Calculated properties

When CoAuSn8 (space group C222) is calculated with DFT-PBE, the atomic volume is 24.9 A^3/atom.
We ran SevenNet-l3i5 (machine-learned potential) on HfZrSi2 (space group Pmc21) (+1.6% biaxial strain in the (010) plane) and found that its atomic volume is 17.9 A^3/atom.
When Zn3InScO6 (space group R3m) is calculated with r2SCAN+D3(BJ), the atomic volume is 12.3 A^3/atom.
We ran revPBE on ZrTi2PtSi4 (space group Pm) and found that its atomic volume is 16.3 A^3/atom.
We ran PET-MAD-S 1.6+D3(BJ) (machine-learned potential) on zirconium germanate (space group I41/a) and found that its atomic volume is 10.4 A^3/atom. In experiments on ZrGeO4 (I41/a), the volume is 10.41 Å³/atom (diffraction).
We ran DFT (LDA) on Pb2SSe (space group P-1) (C2/m order) and found that its atomic volume is 26.3 A^3/atom.
We ran DFT-PBE on Ba3HfTi2O9 (space group Cmmm) (+1% uniaxial strain along [100]) and found that its atomic volume is 13.8 A^3/atom.
We ran rev-vdW-DF2 on Mo3VSe4Te4 (space group Cm) (+0.5% uniaxial strain along [100]) and found that its atomic volume is 22.7 A^3/atom.
We ran DFT-PBEsol on Ru4PtNi3 (space group P4/mmm) and found that its atomic volume is 12.5 A^3/atom.
When rock-salt GaTe (space group Fm-3m) is calculated with rev-vdW-DF2, the atomic volume is 25.5 A^3/atom. Measurements on GaTe (C2/m) find a volume of 29.94 Å³/atom (diffraction).
When GdAuIn4 (space group Cmcm) is calculated with PBE+U, the atomic volume is 25.0 A^3/atom.
We ran optB88-vdW on SnPtS3Se (space group P3m1) (-0.8% biaxial strain in the (0001) plane) and found that its atomic volume is 22.2 A^3/atom.
We ran DFT (LDA) on Ca3Ga (space group Fm-3m) and found that its atomic volume is 28.3 A^3/atom.
We ran SevenNet-l3i5 (machine-learned potential) on Al2AsSb (space group P-4m2) (-1% uniaxial strain along [100]) and found that its atomic volume is 27.1 A^3/atom.
When In3AlGa2N6 (space group P31m) (+1.5% uniaxial strain along [0001]) is calculated with GFN1-xTB (tight binding), the atomic volume is 15.0 A^3/atom.
We ran DFT-PBEsol on Si2GeO6 (space group C222) and found that its atomic volume is 14.7 A^3/atom.